First-principles data

HSE06@PBE predicts that PbIn2O4 (space group Ama2, orthorhombic) (+1.5% shear, axes [001] and [010]) has a theoretical bandgap of 3.6 eV.
WC gives a free-standing 2D crystal of gallium telluride (GaTe) (biaxial strain ε_∥ = +0.75%) a theoretical bandgap of 1.3 eV.
PBE+D3(BJ) predicts that PbSiS4 (space group I-4, tetragonal) has a theoretical bandgap of 0.9 eV.
GW (G₀W₀@PBE) predicts that KYS2 (space group R-3m, rhombohedral) has a theoretical bandgap of 3.8 eV. Experimentally, KYS2 (R-3m) has a band gap of 4.01 eV (doped, band edge in photoluminescence excitation).
r²SCAN gives manganese antimonide (MnSb) (space group P6_3/mmc, hexagonal) (initialized in the wurtzite phase) a theoretical bandgap of 0.0 eV.
WC predicts that titanium orthosilicate (TiSiO4) (space group F-43m, cubic) (P = 6 GPa) has a theoretical bandgap of 4.4 eV.
GGA-PBEsol gives Mo2Co (space group Fm-3m, cubic) (P = 4 GPa) a theoretical bandgap of 0.0 eV.
rev-vdW-DF2 gives SnGe3Se3Te (space group Pm, monoclinic) a theoretical bandgap of 0.5 eV.
HSE06@PBE gives sodium bismuthate (NaBiO3) (space group R3c, rhombohedral) (initially R3c) a theoretical bandgap of 1.4 eV. Measurements on NaBiO3 (R-3) find a band gap of 2.6 eV.
HSE predicts that HfTiSi2O8 (space group I-4m2, tetragonal) has a theoretical bandgap of 4.1 eV.
GGA-PBEsol predicts that ordered AlAs0.5Sb0.5 (space group R3m, rhombohedral) (uniaxially strained by -3% along [0001]) has a theoretical bandgap of 0.4 eV.
HSE06@PBE predicts that CaMg2Bi2 (space group P-3m1) (+3% uniaxial strain along [0001]) has a theoretical bandgap of 1.1 eV.
PBEsol0 gives InAlO3 (space group P6_3/mmc, hexagonal) (ε = +1% along [0001], all other strain components zero) a theoretical bandgap of 4.6 eV.
r²SCAN+D3(BJ) predicts that 8H-silicon carbide (uniaxially strained by -4.5% along [0001]) has a theoretical bandgap of 1.7 eV. In the lab, unstrained SiC (8-layer polytype, P63mc) shows a band gap of 2.8 eV (optical).
LDA predicts that YScInAlO6 (space group R3) (+3% uniaxial strain along [1-100]) has a theoretical bandgap of 3.3 eV.
GGA-PBE gives ordered BeSe0.75S1.25 (space group P1, triclinic) a theoretical bandgap of 0.8 eV.
LAK predicts that Pb3SnS4 (space group P4/mmm, tetragonal) has a theoretical bandgap of 0.6 eV.
GW (G₀W₀@LDA) predicts that ordered Ga0.5Al0.5N (space group P3m1, trigonal) (-1.6% equibiaxial strain in (0001)) has a theoretical bandgap of 4.2 eV.
HSE06@PBE predicts that rhodium(III) oxide (Rh2O3) (space group R-3c, rhombohedral) has a theoretical bandgap of 2.0 eV. Experimentally, it has a band gap of 1.4 eV (I).
HSEsol gives a free-standing 2D crystal of tin selenide (SnSe) (biaxial strain ε_∥ = +0.75%) a theoretical bandgap of 1.4 eV.
r²SCAN predicts that diamond-cubic germanium (space group Fd-3m, cubic) has a theoretical bandgap of 0.3 eV.
PBE0@PBE gives orthorhombic barium iodide (space group Pnma, orthorhombic) (+3% equibiaxial strain in (001)) a theoretical bandgap of 5.3 eV.
GGA-PBEsol predicts that Bi2RuTiO6 (space group R-3, rhombohedral) has a theoretical bandgap of 0.3 eV.
LAK predicts that ordered In1.5Al0.5O3 (space group R3, rhombohedral) (-0.8% equibiaxial strain in (0001)) has a theoretical bandgap of 3.0 eV.